Crystal & Space group & Case & Functional & Theoretical band gap [eV] & observed \\
\hline
L12 TiPd3 & Pm-3m & -1% biaxial strain in the (001) plane & hybrid DFT (HSE06) & 0.0 & - \\
Au2AgGa & P4/mmm & - & DFT (r2SCAN) & 0.0 & - \\
Ge4 Hf1 Ta4 Ti2 Zr1 & Amm2 & - & hybrid DFT (HSE06) & 0.0 & - \\
H1 Lu1 O1 & R-3m & - & hybrid DFT (HSE06) & 4.0 & - \\
antiperovskite Mg3NSb & - & - & DD-r2SCANH & 1.5 & Mg3NSb (Pm-3m): smallest direct gap 1.3 eV (film, 295 K, optical absorption onset) \\
Ag1 As1 Ba1 Se3 & P2_1/m & - & hybrid DFT (HSE06) & 0.7 & - \\
C1 Ga2 S1 & I-42d & -3.6% biaxial strain in (100), no Poisson relaxation & r2SCAN+D4 & 1.8 & - \\
F6 Mo1 Na1 Tl2 & Fm-3m & +2% biaxial strain in (111), no Poisson relaxation & DD-r2SCANH & 4.6 & - \\
In1 N1 Ti2 & R3m & - & DFT-PBEsol & 0.0 & In1 N1 Ti2 (Cr2AlC type, P63/mmc): band gap 0 eV (a metal, no gap) \\
Cd3 Mg1 S2 Se2 & R3m & biaxially strained by +1% in the (0001) plane & DSH & 1.3 & - \\
CsRb2InBr3Cl & Pm & - & sX-LDA & 3.6 & - \\
Ir1 La1 Sn3 & I4mm & - & hybrid DFT (HSE06) & 0.0 & - \\
Mg1 Se1 & P4_2/mnm & P = 3 GPa & DFT (LDA) & 2.6 & Mg1 Se1 (zinc blende, F-43m) at ambient pressure: band gap 4.05 eV (300 K) \\
Cu1 Sb3 Zr2 & P-4m2 & - & MN12-L & 0.0 & - \\
Al1 As1 Ga3 Sb3 & Cm & - & hybrid DFT (HSE06) & 0.8 & - \\
Ba3Hf3Sb2P4 & P-1 & - & hybrid DFT (HSE06) & 0.0 & - \\
Ge1 Sn9 & R3m & - & optB88-vdW & 0.0 & - \\
Ca1 Cl1 Cs1 I3 Rb1 & Imm2 & - & MS-B86bl & 4.7 & - \\
Al2SSe2 & Imm2 & - & GW (G0W0@HSE06) & 3.8 & - \\
Cd4 Se3 Te1 & P-43m & - & DD-RSH-CAM & 1.3 & - \\
β-Si3N4 & P63/m & +1.5% biaxial strain in the (0001) plane & TPSSh & 5.3 & unstrained Si3N4 (amorphous): band gap 5.0 eV (stoichiometric) \\
Hf1 O4 Zr1 & Cmmm & P = 6 GPa & revM06 & 7.5 & - \\
TaNbCS2 & C2/m & on the lattice of TaNbCSe2 & HISS & 0.0 & - \\
Mg2Sc3AlO8 & R-3m & - & DD-r2SCANH & 7.3 & - \\
WPt5 & R32 & - & LAK & 0.0 & - \\
AlPt & Pmma & on the lattice of CoPt & rev-vdW-DF2 & 0.0 & unstrained AlPt (P213): band gap 0 eV (a metal, no gap) \\
B2 RhAl & Pm-3m & -3% biaxial strain in the (110) plane & DFT (LDA) & 0.0 & - \\
O8 S1 Se1 Te2 & Cm & +3% biaxial strain in (010), no Poisson relaxation & hybrid DFT (HSE06) & 4.2 & - \\
Au1 I2 Li4 N1 & Immm & - & PBEsol+U & 0.9 & - \\
Al1 Co2 Fe1 & Fm-3m & ε_[001] = -1.2%, uniaxial & hybrid DFT (HSE06) & 0.0 & - \\
Ir1 Mo1 Nb2 & Fm-3m & - & WC & 0.0 & - \\
Al2 As2 Ga1 P1 & P3m1 & - & hybrid DFT (HSE06) & 2.0 & - \\